Calculated properties

Compound & Symmetry & System & measured & Functional & Remark & Result \\
\hline
BaBeSiO4 & Cm & - & - & an estimate of Ce³⁺'s light (r2SCAN+U ΔSCF and a learned potential's force constants, scaled to measurement) & - & estimated photon energy of 5d → 4f emission from trivalent cerium 3.71 eV \\
monoclinic PbTi$_3$O$_7$ & P2$_1$/m, no. 11 & - & density = 5790 kg/m³ (monoclinic) & DFT-HSE06 & - & calculated minimum vertical gap between the valence and conduction bands 3.79 eV; density ρ 5.77 g/cm3; formation energy with respect to competing phases -3 meV per atom \\
triclinic Ba$_3$Al$_3$N$_5$ (0 0 1) & P$\bar{1}$, no. 2 & atoms: as cut & - & r2SCAN+rVV10 & - & depth of the valence band maximum below the vacuum level in semilocal DFT 4.73 eV; χ (semilocal DFT) 2.67 eV \\
monoclinic Ca$_2$Sn$_3$O$_8$ & C2/m, no. 12 & - & - & a hybrid's calculation of manganese's light (HSE06 ΔSCF on r2SCAN+U's structure, scaled to measurement) & - & Mn²⁺ emission energy 2.028 eV \\
A15 W$_3$Si (1 1 1) & - & - & - & DFT-r2SCAN & - & specific surface energy 3.01 J m-2 \\
orthorhombic MgTa$_2$O$_4$ & Pnnm, no. 58 & - & - & DFT-r2SCAN & - & calculated electronic band gap 1.83 eV \\
Sc2SiO5 & C2/c & - & - & DFT-HSE06 & - & calculated minimum vertical gap between the valence and conduction bands 6.61 eV \\
Pt15AgB16 & Cm & - & - & DFT (LDA) & - & formation energy from the elements -0.14 eV atom⁻¹ \\
orthorhombic CaNiSi$_2$ & Cmcm, no. 63 & - & - & DFT-r2SCAN & - & rigidity modulus 59 GPa; Young's modulus of elasticity 149 GPa \\
Ti$_2$InC MAX phase & - & - & - & DFT-r2SCAN & - & rigidity modulus 107 GPa; Young's modulus of elasticity 254 GPa \\
6H-perovskite Ba$_3$ZnRu$_2$O$_9$ & - & - & - & DFT-r2SCAN & - & bulk modulus 121 GPa \\
α-SrAl$_2$O$_4$ & - & point defect V$_{\mathrm{Al}}^{0}$ & - & DFT-r2SCAN & - & M$_{tot}$(with vacancy) − M$_{tot}$(pristine) 1 μ_B \\
cubic Cu$_{23}$Sn$_6$ & Fm$\bar{3}$m, no. 225 & - & - & DFT-r2SCAN & - & bulk modulus 107 GPa \\
tetragonal TaMo$_4$Si$_3$ (1 1 2) & I4/mcm, no. 140 & - & - & DFT-r2SCAN & - & specific surface energy 2.36 J m-2 \\
Ge2Te2Se & Cmc21 & (010) surface & - & r2SCAN+rVV10 & - & work function 4.70 eV \\
triclinic Y$_6$Bi$_{17}$NiO$_{36}$ & P1, no. 1 & - & - & DFT-r2SCAN & - & density ρ 7.66 g/cm3; formation energy with respect to competing phases 92 meV per atom; E$_{coh}$ per atom 4.69 eV atom⁻¹ \\
hexagonal ScHf (11$\bar{2}$2) & P$\bar{6}$m2, no. 187 & - & - & DFT-r2SCAN & - & specific surface energy 1.73 J m-2 \\
orthorhombic KSbClF$_3$ & Pbca, no. 61 & - & - & PBE0 & - & formation energy from the elements -2.33 eV atom⁻¹ \\
HfTaAl6 & P4/mmm & (111) surface & - & DFT-PBEsol & - & work function 4.22 eV \\
rhombohedral Gd$_7$CoSc$_8$O$_{16}$ & R$\bar{3}$m, no. 166 & - & - & DFT-r2SCAN & - & formation energy from the elements -2.89 eV atom⁻¹ \\
orthorhombic CaB$_2$C$_6$ (0 1 0) & Fmm2, no. 42 & - & - & DFT-r2SCAN & on (010), next to C and Ca & r2SCAN activation energy for dissociation of adsorbed H$_2$ 0.13 eV; adsorption energy ΔE$_{ads}$ of H$_2$ dissociated into neighboring fragments, calculated with r2SCAN -0.25 eV; transition-state (TS) energy for H$_2$ splitting at the r2SCAN level -0.10 eV \\
BaSr2O3 & P-3m1 & - & - & DFT-r2SCAN & - & calculated electronic band gap 3.18 eV \\
triclinic KBa$_3$Mg$_8$(PO$_4$)$_8$ & P$\bar{1}$, no. 2 & - & - & r2SCAN0 & - & V/N 15.2 Å³/atom \\
CuAl7 & Fm-3m & - & - & DFT-r2SCAN & - & magnetization M 0.00 μB per atom \\